According to DFT (PBEsol), MgSc2O4 (I4/mmm) has a hole effective mass mh* harmonically averaged over directions of 1.054 m₀. At the DFT (PBEsol) level, B20 NiSi (P2_13) (+1.2% uniaxial strain along [001]) shows a density of states within about 0.2 eV of the Fermi energy of 0.327 states/eV per atom, a ΔE vs. the undeformed cell of 0.642 meV per atom and a uniaxial stress σ (positive in tension) of 1.249 GPa. At the DFT (PBE) level, HfWTi2Si4 (Pm) shows a density of states within about 0.2 eV of the Fermi energy of 0.542 states/eV per atom. At the PBE+U level, CsMnTlO3 (Cmcm) shows a cell parameter a of 5.961 Å, a b-axis lattice constant of 14.92 Å and a lattice parameter c of 5.507 Å. At the r2SCAN+rVV10 level, HfZrNb3CN4 (Imm2) (-3% biaxial strain in the (001) plane) shows a density of states within about 0.2 eV of the Fermi energy of 0.343 states/eV per atom. At the SevenNet-l3i5 (machine-learned potential) level, Zn2PF (P-6m2) shows an atomic volume of 17 Å3/atom. At the DFT (PBE) level, Pb2SSe (R-3m) (+1.5% biaxial strain in the (0001) plane) shows an atomic volume of 29 Å3/atom. At the r2SCAN meta-GGA level, Cs2NaLuCl6 (Fm-3m) (on the lattice of Cs2NaLaCl6) shows a computed direct band gap of 5.741 eV. According to r2SCAN meta-GGA, Cu6InSn (Pmm2) has a ΔHf of 0.3 eV/atom. At the rev-vdW-DF2 level, NiPS3 (C2/m) (+5.4% shear strain between [010] and [001]) shows a net magnetic moment μ of 0.0 μB per atom. At the PET-OMat-S (machine-learned potential) level, InGaAl2N4 (P-42m) (+0.8% uniaxial strain along [001]) shows a ΔE vs. the undeformed cell of 0.410 meV per atom and a uniaxial stress σ (positive in tension) of 1.323 GPa. According to PET-OMAD-S+D3(BJ) (machine-learned potential), ordered In0.75Ga0.25Te (P3m1) has a second-order elastic constant C44 of 11.63 GPa. According to WC, FeCo2 (P-6m2) (+2.4% biaxial strain in the (0001) plane) has a computed band gap of 0.0 eV. At the PBE0@PBE level, ordered ZrS1.75Se0.25 (R3m) shows a computed band gap of 2.0 eV. At the SevenNet-l3i5 (machine-learned potential) level, Sr2HfTiN4 (C2/m) shows a minimum optical phonon frequency ω_min at the Γ point (imaginary modes negative) of -187.9 1/cm. At the r2SCAN meta-GGA level, ordered TaSi0.5Ge1.5 (Amm2) shows a density of states within about 0.2 eV of the Fermi energy of 0.266 states/eV per atom. When unstrained Ag2S (P21/c) is measured, the refractive index is 3.55 (at 589 nm). At the DFT (PBEsol) level, Ag2S (Cmcm) (-2.4% biaxial strain in the (100) plane) (remark: doubtful) shows a one-third of the trace of the high-frequency dielectric tensor of 11.40 and a n_avg (long-wavelength limit, mean over directions) of 3.376. Experimentally, Na2CO3 (C2/m) has a = 8.905, b = 5.237, c = 6.045 Å (on the paper's own axes). Experimentally, unstrained Na2CO3 (C2/m) has a density of 2.533 g/cm³. According to r2SCAN meta-GGA, Na2CO3 (C2/m) (+2% biaxial strain in the (010) plane) has a cell parameter a of 8.973 Å, a b-axis lattice constant of 5.222 Å, a lattice parameter c of 6.045 Å, a ρ of 2.554 g/cm³, a mean nearest-neighbour (NN) spacing of 1.673 Å and a minimum first-shell coordination distance d_min of Na of 2.289 Å. According to r2SCAN meta-GGA, MgCdGa2Al2O8 (Imm2) (-1% uniaxial strain along [100]) has a computed band gap of 3.5 eV. According to DFT (PBE), ZrSi (Fm-3m) has a second-order elastic constant C44 of 22.28 GPa. Experimentally, PbHfO3 (perovskite, Pbam) has a band gap of 3.4 eV (optical measurement). According to revPBE, PbHfO3 (P4mm) has a computed direct band gap of 2.704 eV. At the DFT (PBE) level, Mg14ZnSn (Amm2) shows an atomic volume of 22 Å3/atom. In the lab, unstrained CdF2 (Fm-3m) shows a highest zone-centre phonon of 315 cm⁻¹ (300 K, Raman scattering). At the DFT (PBEsol) level, cubic CdF2 (-4.5% uniaxial strain along [110]) (remark: without LO-TO splitting) shows a highest Γ-point phonon frequency of 314 1/cm. According to SevenNet-l3i5 (machine-learned potential), Mn3PtZn4 (Cmmm) has an arithmetic mean of the Voigt and Reuss shear moduli of 29.44 GPa, a modulus of elasticity (Hill average) of 79.93 GPa, a Poisson's ratio (Hill) of 0.358, a polycrystalline longitudinal elastic wave velocity vl of 3.788 km/s, a polycrystalline shear wave velocity of 1.783 km/s and a Debye temperature from elastic constants of 248.3 K. When GaP (F-43m) is measured, the electronic permittivity is 9.1 (300 K) and the refractive index is 3.0379 (at 2000 nm, minimum deviation in a prism). According to revPBE+D3(BJ), GaP (R-3m) has a one-third of the trace of the high-frequency dielectric tensor of 12.07 and a n_avg (long-wavelength limit, mean over directions) of 3.474. At the DFT (PBEsol) level, CaZrO2Se (P4/mmm) shows a bulk modulus B of 110 GPa. At the vdW-DF-C09 level, Cs2HgSe (Fm-3m) shows an atomic volume of 36 Å3/atom. According to r2SCAN meta-GGA, K2Ag4Co2O5 (P21/c) has a highest spin moment of any atom of 2.480 μ_B. When unstrained Ag (P63/mmc) is measured, the volume is 18.04 Å³/atom (diffraction). At the MACE-MPA-0 (machine-learned potential) level, 4H hexagonal Ag (+0.75% uniaxial strain along [1-100]) shows an atomic volume of 18 Å3/atom. According to PBE+U, CaFe2O4-type CaCo2O4 has a ΔHf of -1.9 eV/atom. According to LAK, BaCaZr2O6 (P4/mmm) (remark: doubtful: it includes the strain energy of another functional's geometry) has a ΔHf of -3.6 eV/atom. At the r2SCAN meta-GGA level, a sheet of WS2 shows a minimum optical phonon frequency ω_min at the Γ point (imaginary modes negative) of 293.7 1/cm.